- Al2 As1 In2 N3 (Pm, no. 6), -1% biaxial strain in the (001) plane: DFT-r2SCAN maximum distance from Al to its first-shell neighbors 1.974 Å, lattice strain perpendicular to the (001) planes 0.789 %
- C11b HfPd$_{2}$: PET-OMAD-S (machine-learned potential) enthalpy of formation -0.81 eV per atom
- C1 Mg1 Sc2 (R-3m, no. 166): vdW-DF3-opt1 volume 18.7 Å3/atom
- Zn6S5O (Pm): DSH calculated VBM–CBM gap 2.75 eV
- Ag1 Nb5 (Cmmm, no. 65): DFT-r2SCAN (remark: without LO-TO splitting) highest phonon wavenumber at q = 0 (without LO–TO splitting) 229 1/cm
- Cu3 Ir3 V2 (P-6m2, no. 187), on the lattice of V2Ru3Ir3: LDA (VWN) calculated VBM–CBM gap 0.00 eV
- Al4 As2 N1 P1 (P-42m, no. 111): HSE12s (remark: without LO-TO splitting) highest phonon wavenumber at q = 0 (without LO–TO splitting) 520 1/cm
- C1 Si7 (Amm2, no. 38): PET-OMAD-S (machine-learned potential) Debye temperature Θ$_{D}$ from the average sound velocity 622.2 K
- Mg7 S3 Se1 Te3 (R3m, no. 160): PET-OMat-S (machine-learned potential) volume 28.2 Å3/atom
- Cs2 F4 O2 Os1 (C2/m, no. 12), -1.2% uniaxial strain along [001]: DFT-PBEsol (remark: doubtful) static relative permittivity 8.5
- Ca1 Ge1 O6 Se1 (P312, no. 149): HISS+SOC (remark: without LO-TO splitting) highest phonon wavenumber at q = 0 (without LO–TO splitting) 796 1/cm
- Ag1 Cd1 Cu1 S3 Se1 Sn1 (P1, no. 1), -1.5% biaxial strain in the (010) plane: DFT-PBEsol lowest zone-center optical phonon frequency (negative if imaginary) 41.89 1/cm
- Cr1 Nb8 (I4/mmm, no. 139): DFT-PBEsol bulk modulus B 187 GPa
- LaRu2Sb2 (I4/mmm): DFT-HSE06 bulk modulus B 125 GPa
- Ga3BP3As (Amm2): DFT-r2SCAN density 4.342 g/cm³, average nearest-neighbour interatomic distance 2.185 Å, cell parameter a 3.740 Å, lattice constant b 7.459 Å, c-axis lattice parameter 10.63 Å, avg. NN distance at the As site (4 neighbors) 2.346 Å
- Pt1 S1 Se1 (P3m1, no. 156): RPA@r2SCAN energy of mixing ΔE$_{mix}$ (reference states: PtS$_{2}$ and PtSe$_{2}$, both in space group P-3m1) 10.21 meV atom⁻¹
- Mg1 N1 Sc1 Zr2 (P4/mmm, no. 123): SG4 lowest zone-center optical phonon frequency (negative if imaginary) 183.4 1/cm
- zinc silicofluoride (ZnSiF$_{6}$) (R-3, no. 148): DFT-PBEsol calculated minimum vertical band gap 5.958 eV
- BaCaP2As2 (P-1): MACE-MPA-0 (machine-learned potential) enthalpy of formation -0.69 eV per atom
- Ag1 Au2 Ca1 Zn2 (P-3m1, no. 164), -2% biaxial strain in the (0001) plane: DFT-PBEsol (remark: without LO-TO splitting) highest phonon wavenumber at q = 0 (without LO–TO splitting) 202 1/cm
- spinel magnesium orthosilicate, -1.2% biaxial strain in the (001) plane: MACE-MPA-0+D3(BJ) (machine-learned potential) elastic strain energy 3.066 meV atom⁻¹, mean in-plane stress (negative in compression) -4.422 GPa
- Co2 Ni1 Ti1 (P4/mmm, no. 123): EAM (force field) lowest zone-center optical phonon frequency (negative if imaginary) 166.2 1/cm
- Bi1 Ca2 O6 Sb1 (C2/m, no. 12), on the lattice of Ca2InSbO6: DFT-HSE06 (remark: without LO-TO splitting) highest phonon wavenumber at q = 0 (without LO–TO splitting) 794 1/cm
- B1 La1 Ru2 Si2 (P4/mmm, no. 123): PBEsol+SOC near-Fermi-level density of states (DOS, window half-width ≈ 0.2 eV) 0.441 states/eV per atom
- Lu3 Mg1 O1 (Pm-3m, no. 221): DFT-r2SCAN Voigt–Reuss–Hill shear modulus 53.99 GPa, E$_{Hill}$ 132.2 GPa, elastic constant C$_{11}$ 142.0 GPa, elastic constant C$_{12}$ 49.07 GPa, elastic constant C$_{44}$ 59.70 GPa, Poisson's ratio (Voigt–Reuss–Hill average) 0.225
- Ge1 Sn3 Zr8 (I4mm, no. 107): PET-OMat-S (machine-learned potential) enthalpy of formation -0.50 eV per atom
- Rb3CuI2 (Immm), +1.5% biaxial strain in the (001) plane, other dimensions held: DFT-r2SCAN elastic strain energy 1.513 meV atom⁻¹, mean in-plane stress (negative in compression) 0.316 GPa
- YHfNb2Ge2 (P4mm): HSEsol volume 19.1 Å3/atom
- C1 N2 Nb1 W2 (Cm, no. 8): DFT-r2SCAN cell parameter a 7.601 Å, lattice constant b 2.911 Å, c-axis lattice parameter 5.803 Å, density 13.24 g/cm³, average nearest-neighbour interatomic distance 2.174 Å, conventional unit-cell parameter β 102.2 degrees
- LiO (P-6m2): SCAN calculated VBM–CBM gap 2.20 eV [observed: LiO (P63/mmc): optical gap = 3.0 eV (powder, 295 K, UV/Vis diffuse reflectance)]
- Cu2 Pd2 Zn1 (I4/mmm, no. 139): DFT-PBEsol elastic constant C$_{33}$ 193.9 GPa, elastic constant C$_{44}$ 103.6 GPa, Poisson's ratio (Voigt–Reuss–Hill average) 0.350, polycrystalline longitudinal sound velocity 4.922 km s⁻¹, transverse acoustic velocity v$_{T}$ in polycrystalline form 2.366 km s⁻¹, Debye temperature Θ$_{D}$ from the average sound velocity 337.5 K
- KNaSnF6 (P312), on the lattice of KNaTiF6: DFT-PBEsol (remark: without LO-TO splitting) highest phonon wavenumber at q = 0 (without LO–TO splitting) 550 1/cm